Calculated properties

Ti4AgAl3 (I4/mmm) was studied in r²SCAN, where its DOS within ~0.2 eV of EF equals 0.842 states/eV per atom. Ag₂SnCl₆ (No. 148) was studied in HSE, where its calculated direct gap Eg,dir equals 3.344 eV. V₂MoCu (No. 123) was studied in HSE12s, where its V/N equals 13.4 A^3/atom. Within MS2, Ti₂WIn (No. 123) (uniaxial strain ε = +2% along [110]) is found to have a DOS within ~0.2 eV of EF of 0.607 states/eV per atom and a Fermi velocity averaged over the Fermi surface of 3.533 10⁵ m/s. Within r²SCAN, Co2HfSi2 (I4/mmm) is found to have a ρλ along the c-axis of 8.518 10⁻¹⁶ Ω m². Within r²SCAN-L, TiSi₃C₄ (No. 25) is found to have a V/N of 11.0 A^3/atom. Within PET-OMat-S (machine-learned potential), Ti₃Cu₄ (No. 139) (under biaxial strain of -2% in the (001) plane) is found to have a V/N of 13.7 A^3/atom. When unstrained Ti3Cu4 (I4/mmm) is measured, the volume is 13.86 Å³/atom (diffraction). Within GGA-PBEsol, NaIr2 (Fd-3m) (remark: without LO-TO splitting) is found to have a highest Γ-point phonon frequency of 257 cm-1. Fr2HfF6 (P-3m1) was studied in r²SCAN+D3(BJ)-ATM, where its electron effective mass equals 0.44 m0. NiO₂F₂ (No. 2) (uniaxial strain ε = -2.4% along [010]) was studied in PBEsol+DMFT, where its largest screened d-shell local moment in the paramagnetic phase equals 0.064 Bohr magnetons and its maximum instantaneous local moment of a d shell equals 1.326 Bohr magnetons. Within HSE12s, Nb5In3 (Cmmm) is found to have a V/N of 18.9 A^3/atom. Within GGA-PBEsol, In₃Al₃P₅As (No. 156) is found to have a B0 of 73 GPa. VPdS2 (P-6m2) was studied in HSE, where its calculated Eg equals 0.00 eV. In₂ZrF₆ (No. 164) (-3.6% biaxial (0001) strain at constant perpendicular cell length) was studied in MS0, where its calculated Eg equals 3.36 eV. Within HSE, 6H-SiC (No. 186) (under biaxial strain of +0.8% in the (0001) plane) is found to have a calculated direct gap Eg,dir of 4.151 eV. Measurements on unstrained SiC (cubic, F-43m) find a smallest direct gap of 6.0 eV (300 K). GaAl₂B₂N₅ (No. 44) was studied in HSE (remark: without LO-TO splitting), where its highest Γ-point phonon frequency equals 1019 cm-1. Within PET-OMAD-S (machine-learned potential), Mg₂CrSO₈ (No. 38) is found to have a transverse wave speed cT in a polycrystalline solid of 3.818 km s⁻¹ and a Debye temperature from elastic wave velocities of 555.0 K. Ag2WS4 (I-42m) was studied in RPA@r²SCAN, where its formation energy equals -0.36 eV/atom. Ba₂SiO₄ (No. 139) was studied in HSE, where its calculated Eg equals 4.48 eV. Within CAM-B3LYP+SOC, KLaTi2O6 (C2/m) is found to have a calculated Eg of 8.24 eV. Y₄Te₃Se₅ (No. 42) was studied in r²SCAN+SOC, where its formation energy equals -1.60 eV/atom. Ba₂Ag (No. 140) was studied in rev-vdW-DF2 (remark: doubtful: it includes the strain energy of another functional's geometry), where its formation energy equals -0.16 eV/atom. RbBeP (P-6m2) was studied in LDA, where its formation energy equals -0.43 eV/atom. Within rVV10, SnTi₂Te₆ (No. 162) is found to have a formation energy of -0.43 eV/atom. In4AlPAs4 (Imm2) (+1% uniaxial strain along [100]) was studied in r²SCAN, where its calculated Eg equals 0.63 eV. Within HSE, NbSb (No. 198) is found to have a V/N of 19.7 A^3/atom. Within HSEsol, IrRh2Pt (I-4m2) is found to have a DOS within ~0.2 eV of EF of 0.960 states/eV per atom and a Fermi velocity averaged over the Fermi surface of 5.244 10⁵ m/s. Within HSE, PdNiSi (No. 129) is found to have a calculated Eg of 0.00 eV. ZnGa₂SiN₄ (No. 25) was studied in PET-OMat-S (machine-learned potential), where its formation energy equals -0.58 eV/atom. Within SevenNet-0 (machine-learned potential), TiTaCo₂Ge₂ (No. 99) (remark: doubtful: it relaxed to a cell whose proportions differ from the given one's by over 8%) is found to have an elastic constant C11 of 184.6 GPa, an elastic constant C12 of 136.4 GPa, an elastic constant C13 of 142.3 GPa, an elastic constant C33 of 315.9 GPa and an elastic constant C44 of -22.49 GPa. Ge₂As₂Te₅ (No. 164) was studied in r²SCAN+rVV10, where its calculated Eg equals 0.30 eV. NbW (No. 221) was studied in r²SCAN+D3(BJ), where its formation energy equals -0.04 eV/atom.